Computed values

trigonal TiO<sub>2</sub> (P3<sub>2</sub>21, trigonal)
functional: HSE06
computed band gap: 5.06 eV
measured: TiO2 (phase not stated): band gap = 3.22 eV

NbFe2 (I4/mmm)
functional: PBEsol+SOC
computed band gap: 0.00 eV

orthorhombic BaS<sub>2</sub> (Immm, orthorhombic)
functional: HSE06
computed band gap: 2.10 eV
measured: BaS2 (C2/c): band gap = 2.72 eV (nanostructure, diffuse reflectance)

orthorhombic HfVGe<sub>2</sub> (Imm2, orthorhombic)
functional: r2SCAN
computed band gap: 0.00 eV

orthorhombic Sc<sub>2</sub>RuIr (Cmmm, orthorhombic)
functional: HISS
computed band gap: 0.00 eV

monoclinic Lu<sub>2</sub>C<sub>3</sub>N<sub>6</sub> (C2/m, monoclinic)
functional: WC
computed band gap: 2.17 eV

tetragonal CoNiP (P4/nmm, tetragonal)
functional: HSE06
computed band gap: 0.00 eV

SrNi2Zn3 (P6/mmm)
functional: MS0
computed band gap: 0.00 eV

orthorhombic ordered Ga<sub>0.75</sub>Al<sub>0.25</sub>Sb (Amm2, orthorhombic)
functional: DD-RSH-CAM
computed band gap: 0.84 eV

cubic TaRhPb (F-43m, cubic), lattice fixed to that of TaRhSn
functional: HSE06
computed band gap: 1.59 eV

cubic TiMoZn<sub>4</sub> (F-43m, cubic)
functional: rMS-RPBEl
computed band gap: 0.00 eV

YBC (P-6m2)
functional: HSE06
computed band gap: 0.00 eV

GaAl2As3 (P3m1), +0.8% biaxial strain in the (11-20) plane
functional: GW (G0W0 from PBEsol)
computed band gap: 1.74 eV

ZnCd3Te4 (Pmm2)
functional: HSE06
computed band gap: 1.64 eV

Ti2SiGe (Cmmm)
functional: HSE06
computed band gap: 0.00 eV

tetragonal Cu<sub>2</sub>ZnPbSe<sub>4</sub> (I-42m, tetragonal)
functional: LDA
computed band gap: 0.00 eV

tetragonal Hf<sub>2</sub>TaAu (P4/mmm, tetragonal)
functional: optB88-vdW
computed band gap: 0.00 eV

trigonal AuPbAs (P3m1, trigonal)
functional: HSE06
computed band gap: 0.00 eV

tetragonal AgCuZnPbSe<sub>4</sub> (I-4, tetragonal)
functional: LDA
computed band gap: 0.00 eV

hexagonal KLiS (P6<sub>3</sub>/mmc, hexagonal)
functional: PBEsol
computed band gap: 2.79 eV

MgHg3S3Se (R3m)
functional: HSE06
computed band gap: 0.51 eV

Ga3Al2Bi3Sb2 (C2)
functional: r2SCAN
computed band gap: 0.00 eV

HgCd3S3Te (R3m)
functional: HISS
computed band gap: 0.50 eV

Mn3PdAs (P-4m2)
functional: PBEsol+DMFT
computed band gap: 0.00 eV